Compound, Symmetry, measured, Method, Result
trigonal NiRh4Pt7 intermetallic, P-3m1, -, r²SCAN, local magnetic moment on Ni 1.10 Bohr magnetons
tetragonal rhodium cobalt antimonide Rh2CoSb, I4/mmm, "ordered moment 0.3 μB (single crystal, for Rh, 25 K, XMCD sum rules), ordered moment 1.95 μB (single crystal, for Co, 25 K, XMCD sum rules)", r²SCAN, local magnetic moment on Rh 0.19 Bohr magnetons; local magnetic moment on Co 1.98 Bohr magnetons
rhombohedral LaTi2Fe9 intermetallic, R-3m, -, r²SCAN, local magnetic moment on La -0.29 Bohr magnetons; local magnetic moment on Ti -1.29 Bohr magnetons
cubic calcium lanthanum manganese oxide CaLa7Mn8O24, Pm-3m, -, r²SCAN+U, local magnetic moment on Mn 3.34 Bohr magnetons
orthorhombic barium silver plutonium sulfide BaAgPuS3, Cmcm, -, r²SCAN+rVV10, local magnetic moment on Pu 4.75 Bohr magnetons
tetragonal Mn3Pd12Pt intermetallic, P4/mmm, -, r²SCAN, local magnetic moment on Pt 0.26 Bohr magnetons
orthorhombic GdGa intermetallic, Cmcm, "ordered moment 6.7 μB (for Gd, give or take 0.4, at 3.6 K, by neutron diffraction, on a powder)", r²SCAN, local magnetic moment on Gd 7.25 Bohr magnetons; local magnetic moment on Ga -0.04 Bohr magnetons
orthorhombic francium iron bromide Fr3FeBr5, Ibam, -, r²SCAN+U+rVV10, local magnetic moment on Fe 3.54 Bohr magnetons
tetragonal V4Rh5Pt4 intermetallic, I4/m, -, r²SCAN, local magnetic moment on V 0.79 Bohr magnetons
rhombohedral Eu6PoO12, R-3, -, r²SCAN, local magnetic moment on Eu 5.95 Bohr magnetons
hexagonal Ra6EuCl2F12, P-6, -, r²SCAN, local magnetic moment on Eu 6.73 Bohr magnetons
rhombohedral nickel chromium titanium oxide NiCr2TiO6, R3, -, r²SCAN+U, local magnetic moment on Ni -1.65 Bohr magnetons
monoclinic gadolinium manganese chloride GdMnCl6, C2, -, r²SCAN+U+rVV10, local magnetic moment on Gd 6.93 Bohr magnetons; local magnetic moment on Mn -3.77 Bohr magnetons
monoclinic calcium europium molybdenum oxide CaEu2MoO6, P21/c, -, r²SCAN, local magnetic moment on Eu 6.46 Bohr magnetons; local magnetic moment on Mo 0.38 Bohr magnetons
Na3MnSc2Se6, C2/m, -, r²SCAN, local magnetic moment on Mn 3.93 Bohr magnetons
tetragonal copper zinc sulfide CuZnS2, P-4m2, -, r²SCAN, local magnetic moment on Cu 0.06 Bohr magnetons
monoclinic manganese vanadium selenide MnVSe4, C2/m, -, r²SCAN+rVV10, local magnetic moment on Mn 3.30 Bohr magnetons; local magnetic moment on V 1.41 Bohr magnetons
rhombohedral lithium chromium uranium sulfide Li3CrU3S8, R-3m, -, r²SCAN, local magnetic moment on Cr 2.96 Bohr magnetons; local magnetic moment on U 2.30 Bohr magnetons
Y5Sc, Amm2, -, r²SCAN, local magnetic moment on Sc 0.59 Bohr magnetons
monoclinic potassium beryllium plutonium selenide KBePuSe3, P21/m, -, r²SCAN+rVV10, local magnetic moment on Pu 4.80 Bohr magnetons
tetragonal Zr2Ni9Zn intermetallic, P4/mmm, -, r²SCAN, local magnetic moment on Zr -0.03 Bohr magnetons
MgInVO4, P41, -, r²SCAN+U, local magnetic moment on V 1.55 Bohr magnetons
trigonal sodium magnesium tin chloride NaMgSnCl6, P-31c, -, r²SCAN+rVV10, local magnetic moment on Sn 0.27 Bohr magnetons; local magnetic moment on Cl 0.09 Bohr magnetons
Sr2ZnReO6, P21/c, -, r²SCAN, local magnetic moment on Re 0.42 Bohr magnetons